Simulation summary

Q: What does PBEsol give for the BaZn2(110) surface in Imma (slab thickness = 8.4 Å)?
A: The surface energy is 0.71 J/m2.

Q: What does HSE06 give for Hf at the Sc position in ScCu2Al3 in P6/mmm (25% Hf doping) (remark: doubtful: the k-mesh, or the interpolation on it, may be too coarse)?
A: The density of states within about 0.4 eV of the Fermi level is 0.238 states/eV per atom.

Q: What does SCAN+rVV10 give for Ga at the Mg position (next to 3 S and 1 Te) in MgZn3S2Te2 in P3m1 (1 in every 6 substituted)?
A: The calculated widest gap near the Fermi level is 0.279 eV and the calculated gap between filled and empty levels is 0.000 eV.

Task: estimate the r2SCAN result for Ni substituting for Pd (site 1 of 2) in Hf5Pd3 in P4/mmm (1 in 12).
Answer: lattice constant a 3.258 Å, lattice constant c 14.29 Å, mean distance from the doped site to its 8 nearest neighbours 2.825 Å and change in volume per atom -0.721 %

Task: estimate the TASK result for nickel dicyanamide (NiC4N6) in P4_2/mnm.
Answer: largest spin moment on one atom 1.694 μB
In the lab, NiC4N6 (Pnnm) shows an ordered moment of 2.21 μB (for Ni, neutron powder diffraction).

Q: What does r2SCAN give for Pt6AgIn in P4/mmm?
A: The lattice constant a is 4.006 Å and the lattice constant c is 7.929 Å.

Task: estimate the PBEsol result for the neutral Si vacancy (site 6 of 11) in Si11C3 in Cm (42 atoms per supercell) (remark: doubtful: a label or description may not fit the structure that was computed).
Answer: density of states within about 0.4 eV of the Fermi level 0.189 states/eV per atom

Task: estimate the r2SCAN+D3(BJ) result for Sc2GaAl2N5 in R-3m.
Answer: mean electronic relative permittivity 6.991 and long-wavelength refractive index (mean over directions) 2.644

Task: estimate the HSE03 result for Sb at the Ta position (next to 3 Se and 3 Te) in TaWSe3Te in P3m1 (1 in every 8 substituted) (remark: doubtful: the cells may differ in a second way, such as a distortion that only some of them made, so their differences needn't come from the stated change).
Answer: density of states within about 0.4 eV of the Fermi level 0.269 states/eV per atom

Q: What does WC give for the (11-20) surface of Ba2AuP in R-3m (9.3 Å film) (remark: doubtful: it includes the strain energy of another functional's geometry)?
A: The surface energy is 0.56 J/m2.

Task: estimate the HSE06 result for Tl4InI5 in Immm.
Answer: energy of formation -0.76 eV/atom

Q: What does LDA give for a nanosheet of NbMo2S5Se in Cm (1L nanosheet)?
A: The density of states within about 0.2 eV of the Fermi level is 0.340 states/eV per atom.

Q: What does HSE06 give for the RaSrCdSb2(110) surface in Cmc2_1 (slab thickness = 9.4 Å)?
A: The calculated band gap is 1.27 eV.

Task: estimate the r2SCAN+SOC result for the (11-20) surface of Mg2CdHgSe4 in P3m1 (10.7 Å film) (remark: doubtful: it includes the strain energy of another functional's geometry).
Answer: surface energy 0.36 J/m2

Q: What does r2SCAN give for Sb substituting for Ta in Ta3Sn in Pm-3n (1 in 24)?
A: The density of states within about 0.4 eV of the Fermi level is 0.718 states/eV per atom.

Q: What does optB86b-vdW give for As at the N position in Hf2InN in R-3m (1 in every 7 substituted)?
A: The density of states within about 0.4 eV of the Fermi level is 0.396 states/eV per atom.

Task: estimate the PBEsol result for the (010) surface of CuAlSeTe in Cc (8.2 Å film).
Answer: electron affinity 4.18 eV

Task: estimate the r2SCAN result for the TiTa(100) surface in P4/nmm (slab thickness = 14.7 Å).
Answer: work function 3.52 eV

Q: What does r2SCAN give for neutral antisite Pt on the Pd sublattice (5-fold site) in Ca2PtPd3Si4 in P-4m2 (40 atoms per supercell)?
A: The density of states within about 0.4 eV of the Fermi level is 0.431 states/eV per atom.

Q: What does r2SCAN+D4 give for SrCaMg4Ag8 in P4/mmm (remark: doubtful: it includes the strain energy of another functional's geometry)?
A: The energy of mixing from CaMg2Ag4 and SrMg2Ag4 in the I4/mmm structure is 1.656 meV/atom.

Q: What does TPSS give for Ga at the Si position in TiOsRuSi in F-43m (1 in every 8 substituted) (remark: doubtful: it includes the strain energy of another functional's geometry)?
A: The substitution energy is 0.83 eV.

Task: estimate the HSE06 result for the MgAgCu2(100) surface in I-4m2 (slab thickness = 7.7 Å).
Answer: calculated band gap 0.00 eV

Task: estimate the PBEsol result for the Mg2TaN3(110) surface in C2/c (slab thickness = 5.0 Å).
Answer: ionization energy 4.50 eV

Task: estimate the SG4 result for the neutral Se vacancy (next to 2 Pt and 1 Te) in a sheet of PtTeSe4 (36 atoms per supercell).
Answer: electron affinity 4.69 eV